DFT results

As measured, MgGeO3 (Pbca) has an optical gap of 5.68 eV (polycrystal, 295 K, diffuse reflectance).
Q: What does TPSS give for clinopyroxene MgGeO3 (space group C2/c)?
A: The calculated minimum vertical band gap is 2.601 eV.

When SrTiO3 (cubic perovskite) is measured, the smallest direct gap is 3.75 eV (298 K, Gamma-Gamma).
Task: estimate the DFT (LDA) result for tetragonal SrTiO3 (space group P4/mbm, tetragonal).
Answer: calculated minimum vertical band gap 1.916 eV

Experimentally, Si3N4 (Fd-3m) has a band gap of 4.8 eV (cubic spinel, powder, soft X-ray absorption and emission spectroscopy).
Q: What does PBE+D3(BJ) give for γ-Si3N4 (space group Fd-3m)?
A: The calculated minimum vertical band gap is 3.385 eV.

Task: estimate the HSE06@PBE result for trigonal S (space group P3_221, trigonal) (+0.75% biaxial strain in the (0001) plane).
Answer: calculated minimum vertical band gap 3.141 eV

Task: estimate the DFT-PBEsol result for monoclinic YSc3InN5 (space group Cm, monoclinic) (+2% biaxial strain in the (010) plane, other dimensions held).
Answer: calculated minimum vertical band gap 1.237 eV

When unstrained FeSi (cubic FeSi (B20), P213) is measured, the smallest direct gap is 0.07 eV (single crystal, 7 K, spectroscopic ellipsometry).
Task: estimate the DFT-PBEsol result for B20 FeSi (-2% biaxial strain in the (111) plane) (remark: doubtful: the gap is so narrow that the bands may be crossed or inverted).
Answer: calculated minimum vertical band gap 0.105 eV

Task: estimate the HSE06@PBE result for rhombohedral Na2FBr (space group R-3m, rhombohedral).
Answer: calculated minimum vertical band gap 4.226 eV

Q: What does DFT-PBE give for monoclinic NaLaAl2As2 (space group Pm, monoclinic)?
A: The calculated minimum vertical band gap is 0.325 eV.

Task: estimate the GW (G0W0 from PBE) result for CaMgFeH6 (space group F-43m) (-1.5% biaxial strain in the (110) plane).
Answer: calculated minimum vertical band gap 2.649 eV

Experimentally, BP (F-43m) has a smallest direct gap of 4.25 eV (film, photo- and electroreflectance).
Task: estimate the PBE0@PBE result for zinc-blende BP (+2.4% biaxial strain in the (001) plane, other dimensions held).
Answer: calculated minimum vertical band gap 4.637 eV

Task: estimate the DFT-PBEsol result for orthorhombic YB3O6 (space group Ibam, orthorhombic) (+2.4% biaxial strain in the (100) plane).
Answer: calculated minimum vertical band gap 5.160 eV

Task: estimate the HSE06@PBE result for CuAu-I Ga0.5Al0.5As.
Answer: calculated minimum vertical band gap 1.822 eV

As measured, MgSnN2 (alloy, Fm-3m) has a band gap of 2.3 eV.
Q: What does hybrid DFT (HSE06) give for MgSnN2 (space group P3m1)?
A: The calculated minimum vertical band gap is 0.758 eV.

Q: What does PBE0 give for orthorhombic Cd2GaTaAs4 (space group Pmm2, orthorhombic)?
A: The calculated minimum vertical band gap is 1.445 eV.

Task: estimate the HSE06@PBE result for cubic ordered Al0.75Ga0.25P (space group P-43m, cubic) (+0.8% biaxial strain in the (111) plane).
Answer: calculated minimum vertical band gap 2.288 eV

Q: What does PBE0 give for trigonal HfSnSSe3 (space group P3m1, trigonal) (-2% biaxial strain in the (0001) plane)?
A: The calculated minimum vertical band gap is 2.740 eV.